DFT results

1. Sn₂Ge₂P₂IBr, 2D form: HSE06+D3(BJ) calculated E_gap 1.3 eV
2. Mo₃S₄Te₂, 2D form, uniaxial strain of -0.8% parallel to the shortest primitive vector: PBE (remark: doubtful) VBM depth below vacuum 4.8 eV
3. hcp Pb: PBE calculated density 10.91 g/cm³, mean nearest-neighbor separation 3.533 Å, cell length a 3.533 Å, c lattice constant 5.834 Å, average Pb-site bond length (12 nearest neighbors) 3.546 Å; vs expt.: a = 3.48, c = 5.59 Å (diffraction); Pb (Fm-3m): density 11.34 g/cm³ (cast)
4. ordered In₀.₅Al₀.₅P (space group P3m1), +2% uniaxial deformation along [11̄00]: GFN1-xTB (tight binding) average volume per atom 24 Å³/atom
5. tetrataenite (FeNi), biaxially strained by +1% in the (001) plane, cell otherwise fixed: r²SCAN total magnetic moment per atom 1.8 Bohr magnetons per atom; vs expt.: unstrained FeNi (alloy, Fm-3m): saturation moment per atom 1.64 μB (magnetic induction)
6. Ni₃Ru₃Sc₂C₂ (space group P4̄m2): PBE mean density of states in a window of roughly ±0.2 eV centred on EF 0.646 states/eV per atom
7. ordered Cd₀.₅Zn₀.₅Se (space group P3m1): PBEsol G_Hill 19.64 GPa, Young's modulus (Voigt–Reuss–Hill average) 52.81 GPa, elastic stiffness coefficient c11 80.97 GPa, elastic stiffness coefficient c12 44.18 GPa, elastic stiffness coefficient c13 38.71 GPa
8. ZrO₂ (space group P4₂/nmc), ε_biax = -2.4% in the (110) plane: PBE min. optical phonon freq. at Γ (imag. as negative) 111.4 cm^-1, ε∞ (isotropic average) 5.547, static refractive index n(0) averaged over directions 2.355; vs expt.: ZrO2 (tetragonal, P42/nmc): refractive index 2.05 (film, visible region, approximate); unstrained ZrO2 (tetragonal, P42/nmc): electronic permittivity 4.9 (average over directions)
9. cubic BaF₂: WC VRH Poisson's ratio 0.313, longitudinal sound speed in the polycrystalline material 4.382 km/s, polycrystalline shear wave velocity 2.288 km/s, ΘD (elastic) 283.4 K; vs expt.: Poisson's ratio 0.303 (295 K, Hill average of single-crystal elastic constants), longitudinal speed of sound 4.342 km/s (fluorite, 298 K, Hill average, pulse superposition), transverse speed of sound 2.284 km/s (fluorite, 298 K, Hill average, pulse superposition), Debye temperature 282 K (cubic)
10. Al₂Ga₆PAs₇ (space group P3m1): PBE electron effective mass 0.07 m₀
11. ZrPbO₃ (space group Amm2): HSE06@PBE calculated Eg (direct) 3.953 eV
12. WPtO₄ (space group P2/c): PBE average volume per atom 12 Å³/atom
13. InAs (space group P6₃/mmc): PBEsol E_f 0.0 eV per atom; vs expt.: InAs (F-43m): formation enthalpy -57.8 kJ/mol, or -0.3 eV/atom
14. Al₂GaIn₃Sb₆ (space group P3m1): PET-OMat-S (machine-learned potential) G_Hill 21.20 GPa, Young's modulus (Voigt–Reuss–Hill average) 54.33 GPa, elastic stiffness coefficient c11 74.14 GPa, elastic stiffness coefficient c12 28.27 GPa, elastic stiffness coefficient c13 22.12 GPa, elastic stiffness coefficient c33 79.61 GPa
15. ordered InSe₀.₇₅S₀.₂₅ (space group P3m1): LDA bulk elastic modulus 31 GPa
16. Ge₃N₄ (space group P31c): PBEsol (remark: doubtful) harmonic mean of the directional hole effective masses 1.354 m₀